formula, symmetry, system, theory, remark, result, measured
Fe, Fm-3m, -, PBEsol, doubtful, mean atomic volume 9.9 Å³ per atom, volume 11.58 Å³/atom (diffraction)
alpha-zirconium, -, "neutral native Zr interstitial, 36-atom supercell, referenced to the pure elements", PBE, -, E_form 3.31 eV, -
tetragonal CuSn3O4, "P4mm, tetragonal", "Ga dopant on a Sn site (site 3 of 3), site fraction 1/12", rev-vdW-DF2, -, energy of substitution 0.07 eV, -
rhombohedral Tl6TeO6, "R-3, rhombohedral", "(0001) surface plane, 11.2 Å slab", PBE, -, mean nearest-neighbor separation 2.165 Å; film thickness measured between the outermost atomic centers 11.69 Å; min. internuclear distance 1.957 Å, -
monoclinic zirconium titanate, "C2/m, monoclinic", "(1 0 0) surface plane, 5.1 Å slab", PBE, -, mean nearest-neighbor separation 1.975 Å; film thickness measured between the outermost atomic centers 3.990 Å; min. internuclear distance 1.896 Å, -
HfSnCl8, P2, -, PBE+D3(BJ), doubtful, electron band mass 3.11 mₑ, -
MoW2Al, Imm2, -, r2SCAN, -, DOS within ~0.4 eV of EF 0.590 states/eV per atom; ΔE_mix vs. Immm Mo3Al and Immm W3Al 6.327 meV atom⁻¹, -
monoclinic Hf6C5, "C2/m, monoclinic", "neutral interstitial H, calculated in a cell of 33 atoms", r2SCAN+SOC, -, DOS within ~0.4 eV of EF 0.224 states/eV per atom, -